DFT results

Within PET-OMAD-S (machine-learned potential), ordered Si0.25Ge1.75Mo (Pm, #6) is found to have a Voigt–Reuss–Hill shear modulus of 109.6 GPa, an aggregate Young's modulus Y (VRH) of 270.9 GPa, a ν (Hill average) of 0.235, a vL (polycrystal) of 6.160 km s⁻¹, a S-wave velocity of the polycrystalline material of 3.624 km s⁻¹ and an elastic-constant Debye temperature TD of 482.1 K.
ScInO3 (R3c, #161) was studied in CHGNet 0.3.0 (machine-learned potential) (remark: without LO-TO splitting), where its highest Γ-point phonon frequency equals 562 cm-1.
Within PET-OMat-S (machine-learned potential), MgEr (Pm-3m) (remark: without LO-TO splitting) is found to have a highest Γ-point phonon frequency of 214 cm-1.
CdSn2ZnO4 (P4/nmm) was studied in r2SCAN+D3(BJ), where its directional harmonic mean hole mass ⟨1/mh*⟩⁻¹ equals 0.601 m0.
Hg4S2TeSe (P-4m2) (+3.6% biaxial strain in the (110) plane, other dimensions held) was studied in DFT (PBEsol), where its energy relative to the unstrained structure equals 22.66 meV per atom and its mean in-plane stress σ∥ (positive = tensile) equals 3.304 GPa.
LiAsF6 (R-3, #148) (-1.6% (0001) biaxial strain) was studied in DFT (PBEsol) (remark: doubtful: two programs disagree under PBEsol), where its atomic volume equals 11.9 Å3/atom.
Within HSE03, a sheet of NiO (+0.75% biaxial strain in its plane) (remark: doubtful: the run may have ended in a false, metastable or unconverged electronic or spin state) is found to have a calculated E_gap of 0.00 eV.
Within SevenNet-l3i5 (machine-learned potential), Ag5CuSn2 (Pmm2, #25) (-3% [100] uniaxial strain) is found to have an energy relative to the unstrained structure of 2.385 meV per atom and an applied uniaxial stress (σ > 0 for tension) of -1.424 GPa.
Within rSCAN, Zr2TaNbSi4 (P2/m, #10) (+2% (100) biaxial strain) is found to have a density of electronic states g(E) within roughly 0.2 eV on either side of the Fermi level of 0.549 states/eV per atom.
Within r2SCAN meta-GGA, HfTi4N5 (I4/m) is found to have an a of 6.806 Å, a lattice parameter c of 4.315 Å, a density of 7.311 g/cm3, a ⟨dNN⟩ of 2.109 Å, a minimum first-shell coordination distance d_min of Ti of 2.097 Å and a longest Ti–X distance (X = first-shell neighbor) of 2.183 Å.
Within DFT (PBEsol), phenacite-type Ge3N4 (+1% (0001) biaxial strain) (remark: doubtful) is found to have a directional harmonic mean hole mass ⟨1/mh*⟩⁻¹ of 3.784 m0.
Within GW (G₀W₀@PBEsol), B4P3N (P-43m, #215) is found to have a calculated E_gap of 1.31 eV.
CoPSe3 (R-3, #148) was studied in rev-vdW-DF2, where its density of electronic states g(E) within roughly 0.2 eV on either side of the Fermi level equals 0.247 states/eV per atom.
TiHf2NbO8 (P2, #3) was studied in r2SCAN meta-GGA, where its maximum local spin moment equals 0.522 μB.
Within MACE-MPA-0 (machine-learned potential), ZrCoH3 (Cmcm, #63) (shear strain of +1.12% between the [001] and [010] directions) is found to have an energy relative to the unstrained structure of 0.218 meV per atom and a shear stress of 0.792 GPa.
Within rSCAN, Ru2N (R-3m, #166) is found to have a density of electronic states g(E) within roughly 0.2 eV on either side of the Fermi level of 1.045 states/eV per atom and a Fermi-surface average of vF of 4.373 10⁵ m/s.
ordered Zn0.25Cd0.75O (P-43m, #215) (-1% (111) biaxial strain) was studied in PET-OMat-S (machine-learned potential), where its atomic volume equals 15.6 Å3/atom.
ordered Ge0.5Si0.5O2 (Ima2, #46) was studied in MACE-MPA-0 (machine-learned potential), where its ΔEf equals -2.35 eV atom⁻¹.
Pb2AlTaO6 (P4/mmm, #123) was studied in DFT (PBE), where its B0 equals 175 GPa.
Within revTPSS, Mg3Ga2N4 (C2/c, #15) is found to have an effective mass of electrons of 0.16 m0.
Fe3Ni2 (P4/mmm, #123) (+2% (001) biaxial strain) was studied in PET-OMat-S (machine-learned potential), where its atomic volume equals 11.5 Å3/atom.
Pb2SnTiO6 (P4/mmm) was studied in DFT (PBE), where its directional harmonic mean hole mass ⟨1/mh*⟩⁻¹ equals 0.454 m0.
La3Mn3Al2C2 (P-4m2, #115) was studied in DFT (PBEsol), where its atomic volume equals 19.1 Å3/atom.
SnWS3Se (P3m1) was studied in DFT (PBEsol), where its density of electronic states g(E) within roughly 0.2 eV on either side of the Fermi level equals 0.258 states/eV per atom.
Within DFT-LDA, TiV3O8 (P2/m, #10) is found to have a total magnetic moment per atom of 0.25 μB/atom.
Within revTPSS, AuCu7O4 (C2/m, #12) is found to have a directional harmonic mean hole mass ⟨1/mh*⟩⁻¹ of 0.503 m0.
Within DFT (PBEsol), FePtPd2Ni4 (Pmm2, #25) (+0.5% (010) biaxial strain) is found to have a total magnetic moment per atom of 0.80 μB/atom.
Within BLYP, Ba3PbF8 (Pm-3m, #221) is found to have a calculated minimum vertical band gap of 5.755 eV.
Within DFT (PBE), C15 HfZn2 is found to have an a of 7.349 Å, a density of 10.35 g/cm3 and a ⟨dNN⟩ of 2.748 Å. Measurements on HfZn2 (Fd-3m) find a = 7.32 Å (diffraction).
Within WC, Si2GeSn (P3m1) (-2.25% uniaxial strain along [1-100]) is found to have a lowest ω_opt(Γ) (< 0 if imaginary) of 56.64 cm-1.
AuAg3In3Ga (Amm2, #38) (-3% (010) biaxial strain) was studied in rSCAN, where its density of electronic states g(E) within roughly 0.2 eV on either side of the Fermi level equals 0.334 states/eV per atom.
Within r2SCAN meta-GGA, MoO3 (Ama2) is found to have a calculated minimum vertical band gap of 3.398 eV. Experimentally, MoO3 (orthorhombic alpha-MoO3, Pnma) has a smallest direct gap of 3.2 eV (nanostructure, diffuse reflectance spectroscopy).